DFT results

- tetragonal LaTiPt2Zn (I-4m2), (100) biaxial strain, ε = +2.25%: GGA-PBEsol (remark: without LO-TO splitting) highest zone-center phonon 231 cm-1
- monoclinic TiWGeSi3 (C2): PET-OMat-S (machine-learned potential) (remark: without LO-TO splitting) highest zone-center phonon 415 cm-1
- B2PSb (R3m), +2% uniaxial strain along [11-20]: LDA (remark: without LO-TO splitting) highest zone-center phonon 787 cm-1
- β-WB (Cmcm), +2.4% [010] uniaxial strain, lateral dimensions fixed: HISS (remark: without LO-TO splitting) highest zone-center phonon 682 cm-1
- rhombohedral CsAuF6 (R-3m), +1% equibiaxial strain in (0001), other strain components zero: GGA-PBEsol (remark: without LO-TO splitting) highest zone-center phonon 614 cm-1 [lab value: unstrained CsAuF6 (R-3): highest zone-centre phonon = 640 cm⁻¹ (powder, infrared absorption)]
- orthorhombic Zr4NiCu (Cmmm), at the lattice parameters of Zr4PdCu: GGA-PBEsol (remark: without LO-TO splitting) highest zone-center phonon 205 cm-1
- rhombohedral CsScSSe (R3m): GGA-PBEsol (remark: without LO-TO splitting) highest zone-center phonon 299 cm-1
- rhombohedral La2CoSi (R3m): GGA-PBEsol (remark: without LO-TO splitting) highest zone-center phonon 346 cm-1
- rhombohedral BaSrBiBr (R-3m): GGA-PBEsol (remark: without LO-TO splitting) highest zone-center phonon 124 cm-1
- tetragonal CsRbCd2P2 (P4mm), +1.6% equibiaxial strain in (001), other strain components zero: r²SCAN (remark: without LO-TO splitting) highest zone-center phonon 234 cm-1
- orthorhombic Ta5Al (Cmmm): EAM (force field) (remark: doubtful: it relaxed to a cell whose proportions differ from the given one's by over 8%; without LO-TO splitting) highest zone-center phonon 259 cm-1
- monoclinic BiRhI6 (C2), under uniaxial strain of -1.5% in the [100] direction: SevenNet-l3i5+D3(BJ) (machine-learned potential) (remark: without LO-TO splitting) highest zone-center phonon 164 cm-1
- tetragonal HfAg5 (P4/mmm): PET-OMat-S (machine-learned potential) (remark: without LO-TO splitting) highest zone-center phonon 158 cm-1
- rhombohedral BaNiBr6 (R-3m): HSE (remark: without LO-TO splitting) highest zone-center phonon 284 cm-1
- LaPt4Pd (P-6m2): PET-MAD-S 1.6 (machine-learned potential) (remark: without LO-TO splitting) highest zone-center phonon 223 cm-1
- hexagonal NaO (P6_3/mmc), under 3 GPa: GGA-PBEsol (remark: without LO-TO splitting) highest zone-center phonon 794 cm-1 [lab value: NaO (P-62m) at ambient pressure: highest zone-centre phonon = 794 cm⁻¹ (powder, Raman)]
- Ga2InNSb2 (Imm2): LDA (remark: without LO-TO splitting) highest zone-center phonon 591 cm-1
- orthorhombic K2Li2SnTe4 (Fmm2), (001) biaxial strain, ε = +3.6%: GGA-PBEsol (remark: without LO-TO splitting) highest zone-center phonon 349 cm-1
- InSnSb2 (R-3m): PET-OMat-S (machine-learned potential) (remark: without LO-TO splitting) highest zone-center phonon 108 cm-1
- rhombohedral ZnMg3S3Se (R3m): GGA-PBEsol (remark: without LO-TO splitting) highest zone-center phonon 389 cm-1
- monoclinic PtS2Cl2 (C2/m): r²SCAN+D3(BJ) (remark: without LO-TO splitting) highest zone-center phonon 457 cm-1
- Ge3S4Se2 (C2/m): r²SCAN+D3(BJ) (remark: without LO-TO splitting) highest zone-center phonon 375 cm-1
- monoclinic BaSrSn2S4 (P2/m), at the lattice parameters of BaSrSn2Se4: r²SCAN (remark: without LO-TO splitting) highest zone-center phonon 217 cm-1
- rhombohedral BaSrTe2O8 (R-3): HISS+SOC (remark: without LO-TO splitting) highest zone-center phonon 876 cm-1
- rhombohedral SrZnO2 (R-3m): r²SCAN (remark: without LO-TO splitting) highest zone-center phonon 769 cm-1
- monoclinic MgP2O6 (C2/m): GGA-PBEsol (remark: without LO-TO splitting) highest zone-center phonon 1260 cm-1
- rhombohedral CdZn4SSe4 (R3m): r²SCAN (remark: without LO-TO splitting) highest zone-center phonon 317 cm-1
- rhombohedral MgZn4Se5 (R3m): r²SCAN (remark: without LO-TO splitting) highest zone-center phonon 326 cm-1
- C2HgN2 (I-42d), at 2 GPa: HSE06+D3(BJ) (remark: without LO-TO splitting) highest zone-center phonon 2329 cm-1 [lab value: C2HgN2 (I-42d) at ambient pressure: highest zone-centre phonon = 2194 cm⁻¹ (infrared spectroscopy)]
- Sr2Cu2ZnO2Se2 (I4/mmm): MACE-MPA-0 (machine-learned potential) (remark: without LO-TO splitting) highest zone-center phonon 480 cm-1
- rhombohedral Ba3Cd3SbAs2H3 (R3), at the lattice parameters of Ba3Mg3SbAs2H3: r²SCAN (remark: without LO-TO splitting) highest zone-center phonon 1058 cm-1
- monoclinic As2Se3 (C2/m), -1.5% [010] uniaxial strain, lateral dimensions fixed: r²SCAN+D3(BJ) (remark: without LO-TO splitting) highest zone-center phonon 256 cm-1